r2SCAN run on Zr2TiPt3GeSi2 [Imm2] finished: atomic volume = 18.5 A^3/atom
PBEsol run on GaB2N2P [I-4m2], at 9 GPa finished: atomic volume = 9.2 A^3/atom
r2SCAN run on LiLa2AuO2Se2 [P-4m2] finished: atomic volume = 19.4 A^3/atom
optB88-vdW run on LaYCu2S4 [P-3m1], -0.75% biaxial strain in the (11-20) plane finished: atomic volume = 27.6 A^3/atom
PBEsol run on Ta6RuCo [Pm-3] finished: atomic volume = 16.3 A^3/atom
LDA run on LiPd2Cu9 [P-3m1] finished: atomic volume = 11.5 A^3/atom
LDA run on TiGe [P4/mmm] finished: atomic volume = 14.9 A^3/atom
rev-vdW-DF2 run on ZnGeSe2 [P3m1] finished: atomic volume = 23.5 A^3/atom
GFN1-xTB (tight binding) run on ordered Ge0.1Si0.9 [R3m] finished: atomic volume = 22.2 A^3/atom
r2SCAN run on Sc6As2PS3 [C2/m] finished: atomic volume = 18.9 A^3/atom
GFN1-xTB (tight binding) run on cooperite (platinous sulfide), -1% uniaxial strain along [100] finished: atomic volume = 18.6 A^3/atom [experiment: unstrained PtS (P42/mmc): volume 18.36 Å³/atom (diffraction)]
r2SCAN run on CdSnPAs [I212121], -2% biaxial strain in the (100) plane finished: atomic volume = 26.4 A^3/atom
PBEsol run on A-lanthanum sesquioxide finished: atomic volume = 15.9 A^3/atom [experiment: La2O3 (Ia-3): volume 18.62 Å³/atom (diffraction)]
r2SCAN run on TiNi2Si2 [I4/mmm] finished: atomic volume = 12.7 A^3/atom
PBEsol run on CuF3 (copper trifluoride) [P6322] finished: atomic volume = 10.7 A^3/atom
r2SCAN0 run on RbZnSbCl6 [P312] finished: atomic volume = 31.1 A^3/atom